Simulation summary

Compound	Symmetry	Case	Method	Remark	Result	experiment
HfPt3Se8	P-3m1	-	HSE06+D3(BJ)	-	density of states within about 0.4 eV of the Fermi level 0.072 states/eV per atom	-
GeNb2SiSb2	P-4m2	-	r²SCAN	-	density of states within about 0.4 eV of the Fermi level 0.216 states/eV per atom	-
PdTeI	P42/mmc, No. 131	-	optPBE-vdW	-	density of states within about 0.4 eV of the Fermi level 0.547 states/eV per atom	-
CaPt3B	P-6m2, No. 187	N_B center, 1 out of 6	HSE06	-	density of states within about 0.4 eV of the Fermi level 0.229 states/eV per atom	-
Fe2Co3Pt2Ni	C2	B substituting for Ni, 1 in 4	HSE06	doubtful: the cells may be in different spin or electronic states, so their differences needn't come from the stated change	density of states within about 0.4 eV of the Fermi level 0.364 states/eV per atom; spin polarisation near the Fermi level -44.57 %; net spin moment of the cell 52.88 μB; largest spin moment on one atom 3.382 μB	-
YZnSn	P63/mmc	Lu substituting for Y (next to 6 Zn), 1 in 12	r²SCAN	-	density of states within about 0.4 eV of the Fermi level 0.170 states/eV per atom	-
CaF2-type PtAl2	-	Cr_Pt center, 1 out of 8	optB88-vdW	-	density of states within about 0.4 eV of the Fermi level 0.462 states/eV per atom; spin polarisation near the Fermi level -9.42 %; net spin moment of the cell 3.138 μB; largest spin moment on one atom 2.845 μB	-
Mg3NbIr4	P4/mmm, No. 123	Sn_Mg center (site 3 of 3), 1 out of 12	PBEsol	-	density of states within about 0.4 eV of the Fermi level 0.197 states/eV per atom	-
Ta4GaC3	P63/mmc, No. 194	Si_Ga center, dopant: Si, 25%	HSE06	-	density of states within about 0.4 eV of the Fermi level 0.270 states/eV per atom	-
AuAg2	Fddd, No. 70	Ga_Au center, 1 out of 8	r²SCAN+SOC	-	density of states within about 0.4 eV of the Fermi level 0.268 states/eV per atom	-
ordered Ca4Sb2.5P0.5	I-4, No. 82	-	r²SCAN	-	density of states within about 0.4 eV of the Fermi level 0.552 states/eV per atom	-
V3GaC	Cmcm, No. 63	Si_C center, 1 out of 6	r²SCAN	-	density of states within about 0.4 eV of the Fermi level 0.662 states/eV per atom	-
PuP	Fm-3m, No. 225	-	PBEsol	-	density of states within about 0.4 eV of the Fermi level 2.851 states/eV per atom; spin polarisation near the Fermi level 94.10 %; largest spin moment on one atom 4.503 μB	ordered moment 0.75 μB (for Pu)
Zr2PdAl3	R-3m, No. 166	Ta_Zr center, 1 out of 8	HISS	-	density of states within about 0.4 eV of the Fermi level 0.569 states/eV per atom	-
YRh4Ga2Al	R-3m, No. 166	-	SOGGA	-	density of states within about 0.4 eV of the Fermi level 0.294 states/eV per atom	-
TiHf2TaSe8	P2/m, No. 10	vanadium-on-Hf substitution (site 1 of 2), 1 out of 4	r²SCAN+D3(BJ)-ATM	-	density of states within about 0.4 eV of the Fermi level 0.412 states/eV per atom; spin polarisation near the Fermi level 29.15 %; net spin moment of the cell 1.762 μB; largest spin moment on one atom 1.640 μB	-
TiWPt2Si4	P4/mmm	V substituting for Ti, 1 in 4	PBEsol	-	density of states within about 0.4 eV of the Fermi level 0.520 states/eV per atom; spin polarisation near the Fermi level 2.71 %; net spin moment of the cell 1.057 μB; largest spin moment on one atom 0.595 μB	-
Y18AgPd11Cu6	P31m	-	SOGGA	-	density of states within about 0.4 eV of the Fermi level 0.694 states/eV per atom	-
Ru2Ir9Co	P4/mmm, No. 123	Ga_Co center, 1 out of 4	PBEsol	-	density of states within about 0.4 eV of the Fermi level 0.934 states/eV per atom; spin polarisation near the Fermi level 0.20 %	-
TaPt14Cu	P4/mmm, No. 123	-	HSE06	-	density of states within about 0.4 eV of the Fermi level 0.739 states/eV per atom; shear modulus (Hill average) 73.37 GPa; Young's modulus (Hill average) 201.6 GPa; elastic constant C11 429.3 GPa; elastic constant C12 160.1 GPa; elastic constant C13 215.0 GPa	-
MnCo2PdNi4	Pmmm, No. 47	-	r²SCAN	-	density of states within about 0.4 eV of the Fermi level 0.839 states/eV per atom; spin polarisation near the Fermi level -63.82 %; largest spin moment on one atom 3.512 μB	-
Ca3IrSn3	P-1	-	r²SCAN+D3(BJ)	-	density of states within about 0.4 eV of the Fermi level 0.406 states/eV per atom	-
Mg3HfTi2Pd6	Cmmm, No. 65	-	optB86b-vdW	-	density of states within about 0.4 eV of the Fermi level 0.859 states/eV per atom	-
WPd6In	P4/mmm, No. 123	-	PBEsol	-	density of states within about 0.4 eV of the Fermi level 0.636 states/eV per atom	-